Compound & Space group & System & expt. & Theory & Remark & Result \\
\hline
TiRuPtAl & P4mm & - & - & OFR2 & - & theoretical band-gap energy 0.00 eV \\
In3AlAs3Sb & R3m & - & - & HISS & - & average volume per atom 28.1 Å³ per atom \\
Heusler ScCo₂Sn & - & at 10 GPa & ScCo2Sn (Fm-3m) at ambient pressure: saturation moment per atom 0.255 μB (at 4.2 or 5 K) & DFT-LDA & - & total magnetic moment per atom 0.24 μ_B/atom \\
AgAlSTe & I2₁2₁2₁ & - & - & r2SCAN meta-GGA & - & electron effective mass m* 0.22 m0 \\
Ga₅Sb₃Se₃ & Pmm2 & - & - & GGA-PBEsol & - & lowest zone-centre optic mode frequency (negative when imaginary) 35.68 1/cm \\
TiWCoPt & Pmmm & - & - & DFT-LDA & - & density of electronic states g(E) within roughly 0.4 eV on either side of the Fermi level 0.852 states/eV per atom \\
HfSn3S3Se5 & P3m1 & +1.5% uniaxial strain along [11-20] & - & HSE06+D3(BJ) & - & theoretical band-gap energy 1.07 eV \\
YNi₃Au₂ & P6/mmm & - & - & DFT-LDA & - & density of electronic states g(E) within roughly 0.2 eV on either side of the Fermi level 0.903 states/eV per atom \\
FrCsPtH2 & Cmcm & - & - & PET-MAD-S 1.6 (machine-learned potential) & doubtful: it relaxed to a cell whose proportions differ from the given one's by over 8% & G_Hill 5.96 GPa; Young's modulus E in the Hill approximation 14.27 GPa; ω_max(Γ) of the simulation cell 2032 1/cm; Poisson's ratio νH in the Hill approximation 0.196; polycrystalline longitudinal elastic wave velocity vl 1.566 km/s; transverse acoustic velocity vT in polycrystalline form 0.963 km/s \\
NiAuSn4 & P4/mmm & - & - & SevenNet-l3i5 (machine-learned potential) & without LO-TO splitting & highest phonon wavenumber at q = 0 (without LO–TO splitting) 114 1/cm \\
NaAuPbSe₂ & P2/c & - & - & MACE-MPA-0 (machine-learned potential) & - & formation energy -0.59 eV/atom \\
InSnSb & P6₃mc & -1.2% uniaxial strain along [0001] & - & GGA-PBEsol & - & lowest zone-centre optic mode frequency (negative when imaginary) 50.53 1/cm \\
Hf₄In₂CO & P3̄m1 & - & - & HSE06 hybrid DFT & - & average volume per atom 17.2 Å³ per atom \\
Sn₃GeS₄ & Pm & - & - & rVV10 & - & electron effective mass m* 0.27 m0 \\
NbRu₂In & R3̄m & on the lattice of CrRu2In & - & r2SCAN meta-GGA & - & density of electronic states g(E) within roughly 0.4 eV on either side of the Fermi level 0.150 states/eV per atom; ω_max(Γ) of the simulation cell 257.7 1/cm \\
TaW₅ & Cmmm & - & - & vdW-DF3-opt2 & - & density of electronic states g(E) within roughly 0.2 eV on either side of the Fermi level 0.391 states/eV per atom \\
NaSnAs & P3m1 & - & - & DFT-LDA & - & bulk modulus 31 GPa \\
Cd₄STe₃ & Pmm2 & - & - & Stillinger-Weber (force field) & - & average volume per atom 31.5 Å³ per atom \\
CaCuB & P6̄m2 & - & - & PET-OMat-S (machine-learned potential) & - & C44 37.40 GPa; Poisson's ratio νH in the Hill approximation 0.337; polycrystalline longitudinal elastic wave velocity vl 5.382 km/s; transverse acoustic velocity vT in polycrystalline form 2.667 km/s; θD from the mean sound velocity 353.1 K \\
Cu2HfBr6 & R-3 & - & - & optB88-vdW & - & electron effective mass m* 0.81 m0 \\
TaMoAuPt & Pmmm & - & - & HSE06 hybrid DFT & - & formation energy -0.20 eV/atom \\
Sr₂CuPdCl₈ & Fmmm & - & - & DFT-LDA & not the ground state; doubtful & average volume per atom 23.0 Å³ per atom \\
ScMo₅ & C2/m & +0.75% biaxial strain in the (001) plane & - & GGA-PBEsol & - & average volume per atom 16.0 Å³ per atom \\
V₅Pt₃ & P4̄m2 & - & - & LAK & doubtful: it includes the strain energy of another functional's geometry & formation energy -0.47 eV/atom \\
Cs₂AuAs & Cmcm & - & - & RS-DDH & - & theoretical band-gap energy 1.71 eV \\
Pb₂CdSnSe₄ & R3̄m & - & - & GGA-PBEsol & - & lowest zone-centre optic mode frequency (negative when imaginary) 41.60 1/cm \\
W4V2CN5 & P3m1 & - & - & r2SCAN meta-GGA & - & formation energy -0.46 eV/atom \\
perovskite strontium ferrate(IV) & - & - & saturation moment per atom 0.7 μB (in a saturating field, 4 K, pulsed-field magnetization along [111]) & r²SCAN+SOC & - & total magnetic moment per atom 0.78 μ_B/atom \\
Ge₂S₃ & R3̄ & -1% uniaxial strain along [0001] & - & rVV10 & - & lowest zone-centre optic mode frequency (negative when imaginary) 72.93 1/cm \\
NbPdPt & Imm2 & on the lattice of NbCoPd & - & r2SCAN meta-GGA & - & density of electronic states g(E) within roughly 0.2 eV on either side of the Fermi level 0.547 states/eV per atom; Fermi velocity averaged over the Fermi surface 4.516 10⁵ m/s \\
LaSH & P6̄m2 & - & - & PET-OMat-S (machine-learned potential) & - & bulk modulus 80 GPa \\
Ba₂LaRuO₆ & R3̄ & - & - & HSE06 hybrid DFT & not the ground state; without LO-TO splitting & highest phonon wavenumber at q = 0 (without LO–TO splitting) 760 1/cm \\